Simulation summary

NbRhPtPd (space group I-4m2) (on the lattice of NbRhPtCu) was studied in WC, where its mean density of states in a window of roughly ±0.2 eV centred on E_F equals 0.657 states/eV per atom and its average Fermi velocity equals 3.709 10⁵ m/s. Within r2SCAN+rVV10, GeSc2Te4 (space group R3m) is found to have a mean density of states in a window of roughly ±0.2 eV centred on E_F of 0.192 states/eV per atom. LaMn2Si2 (space group I4/mmm) was studied in HISS, where its mean density of states in a window of roughly ±0.2 eV centred on E_F equals 0.219 states/eV per atom, its degree of spin polarisation around E_F equals -29.90 % and its maximum atom-resolved spin moment equals 4.336 Bohr magnetons. When it is measured, the ordered moment is 2.4 μB (for Mn, 2 K, neutron diffraction). MnIr2Al (space group Fm-3m) (cell parameters taken from MnCo2Al) was studied in PBEsol, where its mean density of states in a window of roughly ±0.2 eV centred on E_F equals 0.535 states/eV per atom, its average Fermi velocity equals 2.709 10⁵ m/s, its degree of spin polarisation around E_F equals 82.37 % and its maximum atom-resolved spin moment equals 3.041 Bohr magnetons. MgYAuCu (space group F-43m) was studied in LDA, where its mean density of states in a window of roughly ±0.2 eV centred on E_F equals 0.645 states/eV per atom and its average Fermi velocity equals 5.596 10⁵ m/s. ZrAl2Si (space group I4/mmm) was studied in PBEsol, where its mean density of states in a window of roughly ±0.2 eV centred on E_F equals 0.425 states/eV per atom, its average Fermi velocity equals 5.145 10⁵ m/s, its VRH shear modulus G equals 80.79 GPa, its isotropic Young's modulus in the Voigt–Reuss–Hill (VRH) scheme equals 197.4 GPa, its elastic stiffness constant C11 equals 216.8 GPa and its elastic stiffness constant C12 equals 117.4 GPa. Within LDA, Zr2NiSi2 (space group Immm) is found to have a mean density of states in a window of roughly ±0.2 eV centred on E_F of 0.714 states/eV per atom. MnGaGe (space group P4/nmm) was studied in PBEsol+SOC, where its mean density of states in a window of roughly ±0.2 eV centred on E_F equals 0.489 states/eV per atom, its maximum atom-resolved spin moment equals 2.333 Bohr magnetons and its maximum absolute local orbital moment equals 0.020 Bohr magnetons. Measurements on it find an ordered moment of 1.66 μB (Cu2Sb type, for Mn, M(I) site). TiW (space group I4/mmm) was studied in HSE06, where its mean density of states in a window of roughly ±0.2 eV centred on E_F equals 1.014 states/eV per atom. Sc3C2 (space group R-3c) was studied in HISS, where its mean density of states in a window of roughly ±0.2 eV centred on E_F equals 0.547 states/eV per atom. Al2TaC3 (space group P-3m1) (-2% biaxial strain in the (10-10) plane) was studied in r2SCAN, where its mean density of states in a window of roughly ±0.2 eV centred on E_F equals 0.278 states/eV per atom, its strain energy E_s equals 12.64 meV/atom and its average in-plane normal stress (+ tensile, − compressive) equals -10.23 GPa. Within PBEsol, Zn3Cu (space group P6_3/mmc) is found to have a mean density of states in a window of roughly ±0.2 eV centred on E_F of 0.244 states/eV per atom. Y2PdAg (space group P4/mmm) (biaxially strained by +1% in the (110) plane) was studied in r2SCAN+SOC, where its mean density of states in a window of roughly ±0.2 eV centred on E_F equals 0.723 states/eV per atom, its strain energy E_s equals 1.511 meV/atom and its average in-plane normal stress (+ tensile, − compressive) equals 1.114 GPa. Within PBEsol+D3(BJ), HgO (space group R3m) (on the lattice of CdO) is found to have a mean density of states in a window of roughly ±0.2 eV centred on E_F of 0.111 states/eV per atom. Rh2Ni3 (space group Immm) (biaxially strained by -0.5% in the (100) plane) was studied in r2SCAN, where its mean density of states in a window of roughly ±0.2 eV centred on E_F equals 0.967 states/eV per atom, its degree of spin polarisation around E_F equals -62.73 %, its maximum atom-resolved spin moment equals 0.952 Bohr magnetons, its strain energy E_s equals 0.826 meV/atom and its average in-plane normal stress (+ tensile, − compressive) equals -2.219 GPa. ZrTiNb2N4 (space group Pmmm) was studied in AM05, where its mean density of states in a window of roughly ±0.2 eV centred on E_F equals 0.458 states/eV per atom. Sc2HfN (space group Immm) (biaxially strained by +2.4% in the (001) plane, cell otherwise fixed) was studied in PBEsol, where its mean density of states in a window of roughly ±0.2 eV centred on E_F equals 0.848 states/eV per atom, its average Fermi velocity equals 2.686 10⁵ m/s, its strain energy E_s equals 18.80 meV/atom and its average in-plane normal stress (+ tensile, − compressive) equals 6.711 GPa. Ru2SiGe3 (space group P3m1) (on the lattice of Sn2SiGe3) was studied in TPSS (remark: doubtful: a control may not isolate what it is meant to, or may not be quite as described), where its mean density of states in a window of roughly ±0.2 eV centred on E_F equals 0.755 states/eV per atom. CaGe (space group Cmcm) was studied in LDA, where its mean density of states in a window of roughly ±0.2 eV centred on E_F equals 0.457 states/eV per atom and its average Fermi velocity equals 4.050 10⁵ m/s. La2Y2PSbBi2 (space group P2/m) (biaxially strained by +2.4% in the (100) plane) was studied in optB88-vdW, where its mean density of states in a window of roughly ±0.2 eV centred on E_F equals 0.155 states/eV per atom. W2TiSe4Te2 (space group P3m1) (on the lattice of W2CrSe4Te2) was studied in HSE06, where its mean density of states in a window of roughly ±0.2 eV centred on E_F equals 0.267 states/eV per atom. Within WC, copper metasilicate (space group R-3) is found to have a mean density of states in a window of roughly ±0.2 eV centred on E_F of 0.537 states/eV per atom, a degree of spin polarisation around E_F of -99.67 % and a maximum atom-resolved spin moment of 0.627 Bohr magnetons. Within LDA, orthorhombic Cu2GeSe3 (space group Imm2) is found to have a mean density of states in a window of roughly ±0.2 eV centred on E_F of 0.146 states/eV per atom. Al5Zn (space group P-6m2) was studied in r2SCAN, where its mean density of states in a window of roughly ±0.2 eV centred on E_F equals 0.347 states/eV per atom, its ħω_p (directional average) equals 10.00 eV, its Drude ħω_p (ab-plane component) equals 9.835 eV, its Drude plasma energy ħω_p along the c axis equals 10.33 eV, its ρ_0λ averaged over transport directions equals 6.701 10⁻¹⁶ Ω m² and its basal-plane ρλ equals 6.707 10⁻¹⁶ Ω m².